{"formula": "YMoN3", "sg": "P21/m", "case": "(010) surface, 7.3 Å film", "xc": "HISS", "IP [eV]": 5.25}
{"formula": "Y5ScPt6", "sg": "C2/m", "case": "neutral Y vacancy (next to 8 Pt, 2 Sc and 4 Y), 24-atom cell, from the pure elements", "xc": "vdW-DF-C09", "remark": "doubtful: it includes the strain energy of another functional's geometry", "formation energy [eV]": 2.67}
{"formula": "Ru2Co2CuAl5", "sg": "P4/mmm", "case": "(110) surface, 8.4 Å film", "xc": "HISS", "calculated electronic band gap [eV]": 0.00}
{"formula": "BeCd3S4", "sg": "I-42m", "xc": "mTASK", "calculated largest spacing between adjacent energy levels near the Fermi level [eV]": 3.521, "calculated highest occupied to lowest unoccupied eigenvalue gap [eV]": 3.521}
{"formula": "TiNb2Mo3", "sg": "Cmm2", "case": "(100) surface, 9.5 Å film", "xc": "HSE03", "remark": "doubtful: it includes the strain energy of another functional's geometry", "surface energy per unit area [J/m²]": 2.93}
{"formula": "Hf2AsP", "sg": "P63/mmc", "case": "(11-20) surface, 7.4 Å film", "xc": "DFT-PBEsol", "average distance from each atom to its closest neighbor [Å]": 2.521, "vertical distance between the film's topmost and bottommost nuclei [Å]": 5.931, "shortest interatomic distance d_min [Å]": 2.449}
{"formula": "BaAg2SiSTe3", "sg": "Cm", "case": "B substituting for Si, 1 in 4", "xc": "DFT-PBEsol", "energy of substitution [eV]": 1.02}
{"formula": "AuSnSb", "sg": "F-43m", "case": "Ge substituting for Sb, 1 in 8", "xc": "AM05", "remark": "doubtful: it includes the strain energy of another functional's geometry", "energy of substitution [eV]": 0.25}
{"formula": "As2Cs4KNa", "sg": "P-6m2", "xc": "PET-OMat-S (machine-learned potential)", "G_VRH [GPa]": 4.49, "VRH-averaged elastic modulus E [GPa]": 11.65, "c11 [GPa]": 18.68, "c12 [GPa]": 10.76, "c13 [GPa]": 7.25, "c33 [GPa]": 8.60}
{"formula": "VGe2 (vanadium digermanide)", "sg": "I4/mmm", "xc": "DFT-PBEsol", "volume per atom [Å³ per atom]": 14.3}
{"formula": "SSeW", "sg": "Pm", "case": "2D slab, 1L", "xc": "HSE06+D3(BJ)", "calculated electronic band gap [eV]": 2.13, "experimental value": "SSeW (P3m1): optical gap 1.89 eV (film, 1 layer, 4 K, reflectance contrast and photoluminescence)"}
{"formula": "Ca2CuO3 (dicalcium cuprate)", "sg": "Immm", "xc": "HSEsol", "average DOS within approximately ±0.2 eV of the Fermi level [states/eV per atom]": 0.086}
{"formula": "HfSiO4", "sg": "I41/amd", "case": "Rh substituting for Hf, 1 in 8", "xc": "DFT-HSE06", "remark": "doubtful: the result may have an error that comes from the set-up or the analysis", "mean dopant–neighbour distance over the 8 closest atoms [Å]": 2.215}
{"formula": "AlB2-type CrB2", "sg": "P6/mmm", "case": "(10-11) surface, 9.6 Å film", "xc": "DFT (LDA)", "average DOS within approximately ±0.2 eV of the Fermi level [states/eV per atom]": 0.485, "largest atomic spin magnetic moment [μB]": 0.000}
{"formula": "ZnCdHg4Se2Te4", "sg": "C2", "xc": "DFT-HSE06", "me* [m₀]": 0.31}
{"formula": "CuHfInPt", "sg": "F-43m", "xc": "PET-OMat-S (machine-learned potential)", "lowest zone-center optical phonon frequency (negative if imaginary) [1/cm]": 86.17}
{"formula": "N3Nb2Zr", "sg": "P-6m2", "case": "O_N (site 1 of 3), substituted fraction x = 1/24", "xc": "OFR2", "average DOS within approximately ±0.4 eV of the Fermi level [states/eV per atom]": 0.306}
{"formula": "Cu4InTb", "sg": "F-43m", "xc": "DFT-PBEsol", "cell length a [Å]": 7.134}
{"formula": "Bi2FeSc3Ti3", "sg": "P-62m", "xc": "DFT (LDA)", "average DOS within approximately ±0.4 eV of the Fermi level [states/eV per atom]": 1.150, "largest atomic spin magnetic moment [μB]": 0.003, "spin polarization near the Fermi level [%]": 3.38}
{"formula": "Cs2I6Po", "sg": "Fm-3m", "case": "(111) surface plane, 13.5 Å thick", "xc": "HSEsol", "CBM depth below vacuum [eV]": 3.94}
{"formula": "Al2PdPtZr2", "sg": "P-6m2", "case": "V_Pt⁰, 36-atom supercell", "xc": "rev-vdW-DF2", "average DOS within approximately ±0.4 eV of the Fermi level [states/eV per atom]": 0.600}
{"formula": "AgCuIn2S8Sn2", "sg": "Imm2", "case": "Sn_S⁰ (next to 1 Cu, 1 In and 2 Sn), 28 atoms per supercell, pure elements as reference", "xc": "MACE-MPA-0 (machine-learned potential)", "formation energy [eV]": 1.73}
{"formula": "zeta-Cu10Sn3", "sg": "P63/m", "case": "Ni_Cu (site 1 of 4), substituted fraction x = 1/20", "xc": "DFT-r2SCAN", "remark": "doubtful", "average DOS within approximately ±0.4 eV of the Fermi level [states/eV per atom]": 0.243}
{"formula": "W (wolfram)", "sg": "Pm-3n", "xc": "r2SCAN+SOC", "remark": "doubtful", "average DOS within approximately ±0.2 eV of the Fermi level [states/eV per atom]": 0.332}
{"formula": "Pb3Sn2Se2Te3", "sg": "C2/m", "xc": "DFT-r2SCAN", "remark": "doubtful", "me* [m₀]": 0.14}
{"formula": "Ni2P2Tb", "sg": "I4/mmm", "case": "(100) surface plane, 7.7 Å thick", "xc": "SevenNet-0 (machine-learned potential)", "surface energy per unit area [J/m²]": 1.16}
{"formula": "Sn2V", "sg": "P6422", "xc": "DFT-HSE06", "calculated electronic band gap [eV]": 0.00}
{"formula": "Cd4Mg3S6Se", "sg": "Cm", "case": "Bi_S (site 2 of 6), substituted fraction x = 1/12", "xc": "r2SCAN+D3(BJ)", "total magnetic moment per cell [μB]": 1, "largest atomic spin magnetic moment [μB]": 0.338}
{"formula": "La2AgGa10", "sg": "C2/m", "case": "In substituting for Ga (site 1 of 4), 1 in 40", "xc": "BEEF-vdW", "average DOS within approximately ±0.4 eV of the Fermi level [states/eV per atom]": 0.331}
{"formula": "Hf2Se6Zr", "sg": "C2/m", "case": "2D slab, 1L", "xc": "rev-vdW-DF2", "remark": "doubtful", "me* [m₀]": 0.34}
{"formula": "MnP-type nickel monogermanide", "xc": "DFT-r2SCAN", "calculated electronic band gap [eV]": 0.00}
{"formula": "MgZn2P2", "sg": "P-3m1", "case": "(11-20) surface, 5.9 Å film", "xc": "DFT-PBEsol", "surface energy per unit area [J/m²]": 0.94}